{"formula": "Zn2Cu4MnMg", "sg": "P4/mmm, #123", "case": "-3% (100) biaxial strain", "xc": "DFT-r2SCAN", "volume [Å³ per atom]": 12.7}
{"formula": "1T-HfS2", "xc": "HSE06+D3", "volume [Å³ per atom]": 22.7}
{"formula": "Mg2CdHf", "sg": "P4/mmm, #123", "xc": "PET-MAD-S 1.6 (machine-learned potential)", "volume [Å³ per atom]": 20.8}
{"formula": "Sn4CuAuPd4", "sg": "Pm, #6", "case": "uniaxial strain ∥ [010]: +2.4%", "xc": "DFT-HSE06", "volume [Å³ per atom]": 19.1}
{"formula": "MgTe", "sg": "F-43m", "case": "at 3 GPa", "xc": "DFT-PBEsol", "volume [Å³ per atom]": 31.1, "expt.": "MgTe (P63mc) at ambient pressure: volume = 33.00 Å³/atom (diffraction)"}
{"formula": "Ba5Bi4", "sg": "Cmce", "case": "at 0.5 GPa", "xc": "CHGNet 0.3.0 (machine-learned potential)", "volume [Å³ per atom]": 44.2}
{"formula": "Ni15CoFe4", "sg": "P4/mmm, #123", "case": "at 6 GPa", "xc": "DFT-HSE06", "volume [Å³ per atom]": 10.9}
{"formula": "Cu2SiSe3", "sg": "Cc, #9", "case": "+0.75% (010) biaxial strain", "xc": "MACE-MPA-0+D3(BJ) (machine-learned potential)", "volume [Å³ per atom]": 20.4}
{"formula": "Al2Ru", "sg": "I4/mmm, #139", "case": "uniaxial strain ∥ [001]: +1%", "xc": "DFT-r2SCAN", "volume [Å³ per atom]": 13.8}
{"formula": "Sn2SSe3", "sg": "P3m1", "xc": "r2SCAN+D3(BJ)", "volume [Å³ per atom]": 24.4}
{"formula": "BaAlInPo4", "sg": "P422", "xc": "DFT-r2SCAN", "volume [Å³ per atom]": 39.9}
{"formula": "Pd2CdAuZn", "sg": "Cmcm", "xc": "HSE12s", "volume [Å³ per atom]": 16.1}
{"formula": "BiGa2Sr2", "sg": "Cmmm, #65", "xc": "MACE-MPA-0 (machine-learned potential)", "volume [Å³ per atom]": 30.1}
{"formula": "C12H4Sb2Se2", "sg": "P-1, #2", "xc": "rVV10", "volume [Å³ per atom]": 13.9}
{"formula": "Sn3Ag3Y3SrBa2", "sg": "Imm2, #44", "xc": "SevenNet-l3i5 (machine-learned potential)", "volume [Å³ per atom]": 29.8}
{"formula": "CrSCl", "sg": "Pmmn, #59", "xc": "r2SCAN+rVV10", "volume [Å³ per atom]": 19.8}
{"formula": "C16H4Cl4P4", "sg": "P-1, #2", "case": "at 1.5 GPa", "xc": "r2SCAN+D3(BJ)", "volume [Å³ per atom]": 13.2}
{"formula": "Pt3SSe3Te2", "sg": "Cm", "xc": "DFT-PBEsol", "volume [Å³ per atom]": 21.0}
{"formula": "AgZrSc4", "sg": "P4/mmm, #123", "case": "+2.4% (001) biaxial strain", "xc": "DFT-r2SCAN", "volume [Å³ per atom]": 23.5}
{"formula": "BiSnTl", "sg": "I4mm, #107", "xc": "PBEsol+D3", "remark": "doubtful: it relaxed to a cell whose proportions differ from the given one's by over 8%", "volume [Å³ per atom]": 27.9}
{"formula": "CS2", "sg": "P42/mnm, #136", "case": "at 4.5 GPa", "xc": "HSE06+D3", "volume [Å³ per atom]": 20.4}
{"formula": "InGaCl6", "sg": "C2", "xc": "vdW-DF2", "volume [Å³ per atom]": 26.6}
{"formula": "TaMo2TiS8", "sg": "P-6m2, #187", "xc": "GFN1-xTB (tight binding)", "remark": "doubtful: it relaxed to a cell whose proportions differ from the given one's by over 8%", "volume [Å³ per atom]": 17.5}
{"formula": "Cu2LuO4", "sg": "I41/a, #88", "case": "uniaxial strain ∥ [001]: +2%", "xc": "SevenNet-l3i5 (machine-learned potential)", "volume [Å³ per atom]": 10.8}